Computed values

TiMo$_3$CN$_3$ [No. 156], [1-100], [0001] shear strain component = +3.38% / AM05 / theoretical energy gap: 0.00 eV
YSc$_2$InN$_4$ [No. 119], uniaxial strain ε = -3% along [110] / PET-OMat-S (machine-learned potential) / V/N: 12.5 Å3/atom
NaAlTe2 [I4/mcm], -0.5% biaxial strain in the (001) plane / DFT (PBEsol) (remark: doubtful) / hole effective mass m$_h$* harmonically averaged over directions: 0.464 m₀
shandite-type Co$_3$In$_2$S$_2$, [0001], [11-20] shear strain component = +2.25% / DFT (PBEsol) / average nearest-neighbor distance: 2.279 angstrom / shortest In–neighbor distance in the first coordination shell: 2.620 angstrom / longest In–X distance (X = first-shell neighbor): 2.719 angstrom
Mn$_2$Ag$_4$GaSi [No. 166] / DFT (PBEsol) (remark: doubtful: it includes the strain energy of another functional's geometry) / E$_{form}$: 0.22 eV/atom
wurtzite ZnO [P63mc], -3% biaxial strain in the (11-20) plane / rigid-ion Morse (force field) / V/N: 11.4 Å3/atom; vs experiment: unstrained ZnO (P63mc): volume 11.90 Å³/atom (293 K, diffraction)
Sr2HfPbO6 [P4/mmm] / DFT (PBEsol) / average electron effective mass: 0.22 m₀
PtPb$_4$ [No. 68] / PET-OMat-S (machine-learned potential) / E$_{form}$: -0.13 eV/atom
ordered MoS$_{0.5}$Se$_{1.5}$ [No. 31] / rev-vdW-DF2 (remark: doubtful) / average electron effective mass: 0.57 m₀
Sr2ZrTiO6 [P4/mcc] / DFT (PBEsol) / E$_{form}$: -3.32 eV/atom
WTiMo2Te8 [Pmm2], -1.5% uniaxial strain along [100] / optB88-vdW / theoretical energy gap: 0.00 eV
2H-MoTe$_2$ [No. 194] / GW (G0W0 from PBE) / theoretical energy gap: 0.97 eV; vs experiment: band gap 0.88 eV (2H, 300 K, infrared measurement at ambient conditions)
ordered ZnSe$_{0.5}$S$_{0.5}$ [No. 156], P3m1 ordered phase, 12% dissimilar pairs / MACE-MPA-0 (machine-learned potential) / E − E(P3m1 order, 25% unlike pairs): -1.233 meV/atom
Sb$_2$O$_3$ [No. 43] / r2SCAN meta-GGA / hole effective mass m$_h$* harmonically averaged over directions: 1.056 m₀
CuInW$_2$O$_8$ [No. 15], [001], [010] shear strain component = +6.75% / DFT (PBEsol) / average nearest-neighbor distance: 1.897 angstrom / shortest O–neighbor distance in the first coordination shell: 1.813 angstrom / longest O–X distance (X = first-shell neighbor): 2.293 angstrom
Ni$_3$CuAl [No. 198] / DFT (PBE) / E$_{form}$: -0.20 eV/atom